First-principles data

[PET-MAD-S 1.6 (machine-learned potential)] RuCuAl (F-43m), +3% biaxial strain parallel to (111): strain energy per atom = 7.751 meV per atom, average in-plane normal stress (+ tensile, − compressive) = 3.847 GPa
[PBEsol] ScTaO4 (Pmn21): Hill shear modulus = 24.82 GPa, isotropic Young's modulus in the Voigt–Reuss–Hill (VRH) scheme = 69.33 GPa, ν (Hill average) = 0.397, polycrystalline longitudinal sound velocity = 5.912 km s⁻¹, polycrystalline shear wave velocity = 2.446 km s⁻¹
[HSE06@PBE] Pb2AlBiO6 (Fm-3m), pressurized to 12 GPa: theoretical E_gap = 2.0 eV
[PBEsol] GeZrO4 (Cmmm), uniaxial strain ∥ [010]: +2%: longest Ge bond length in the first coordination shell = 1.970 angstrom, average transverse strain = -0.124 %
[LDA] Ag3Cu3Sn2 (Pmm2), -2% biaxial strain parallel to (001): density of states within about 0.2 eV of the Fermi energy = 0.261 states/eV per atom, average in-plane normal stress (+ tensile, − compressive) = -3.277 GPa
[r2SCAN] SiO2 (Pccn): volume = 14 A^3/atom [experiment: SiO2 (P3221): volume = 12.56 Å³/atom (298 K, diffraction)]
[PBE+D3(BJ)] HgO (P3221): volume = 17 A^3/atom [experiment: HgO (Imm2): volume = 16.13 Å³/atom (diffraction)]
[PBEsol] PtAgRh3 (R3m): density of states within about 0.2 eV of the Fermi energy = 1.530 states/eV per atom
[PBE] CoNi2B3 (Amm2): volume = 8 A^3/atom
[PBE] BaTi2SnS6 (P4/mmm), pressurized to 2 GPa (remark: doubtful): density of states within about 0.2 eV of the Fermi energy = 0.247 states/eV per atom
[PBE] YSc2GaN4 (R3m), in the YSc2InN4 lattice: theoretical direct band gap = 1.564 eV
[HSE03] Ga8P7Sb (Cm): theoretical direct band gap = 1.098 eV
[PBE] W2TaN3 (P-6m2): theoretical density = 15.48 g/cm^3, mean nearest-neighbour distance = 2.212 angstrom, a-axis length = 2.903 angstrom, cell parameter along the c axis = 8.685 angstrom, ⟨d⟩ from the Ta site to its 6 NNs = 2.225 angstrom
[HSE06@PBE] Zn2SSe (R3m): theoretical direct band gap = 2.590 eV
[PBEsol] Hf3Al3C5 (P63/mmc), +0.5% biaxial strain parallel to (0001): density of states within about 0.4 eV of the Fermi energy = 0.084 states/eV per atom, strain energy per atom = 0.942 meV per atom, average in-plane normal stress (+ tensile, − compressive) = 2.541 GPa
[PBE] Sc2InAl2N5 (R-3m), (11-20) biaxial strain, ε_∥ = -3.6%, ε_⊥ = 0 (remark: doubtful): average electron effective mass = 0.41 m0